Formula  Space group  System  Theory  Remark  Result  experiment
Fe6AlSi  #123  -  DFT-r2SCAN  -  volume per atom 11.8 Å^3/atom  -
LuZr4In  #65  -  DFT-PBEsol  -  enthalpy of formation -0.16 eV atom⁻¹  -
MnCo5Ga2  I4/mmm  +2% biaxial strain in the (110) plane  DFT-PBEsol  -  lattice parameter a 4.004 angstrom; c-axis lattice parameter 11.49 angstrom; crystallographic density D_x 8.823 g/cm³; average nearest-neighbor distance 2.449 angstrom; shortest Ga–X distance (X in the first shell) 2.495 angstrom; longest Ga–neighbour distance in the first coordination sphere 2.496 angstrom  -
tetragonal SrSnO3  I4/mcm  -  GAM  -  volume per atom 13.9 Å^3/atom  SrSnO3 (Pnma): volume = 13.13 Å³/atom (diffraction)
Fe2AgS4  Fd-3m  -  SevenNet-0 (machine-learned potential)  not the ground state  volume per atom 17.3 Å^3/atom  -
Cs2PdNiH6  #164  -  DFT-r2SCAN  -  Debye temperature from elastic wave velocities 213.4 K  -
C4H10Se  #4  P = 2 GPa  r2SCAN+D3(BJ)  -  CBM effective mass 0.99 m0  -
VPd7  #139  +2% (110) biaxial strain  DFT-r2SCAN  -  calculated E_gap 0.00 eV  -